First-principles data

Q: What does r2SCAN give for GdRh6SnB2 (P4/mmm)?
A: The volume is 14.3 Å³/atom.

In the lab, NpTe (Fm-3m) shows a bulk modulus of 62 GPa.
Task: estimate the r2SCAN result for NpTe (Fm-3m).
Answer: bulk modulus 60 GPa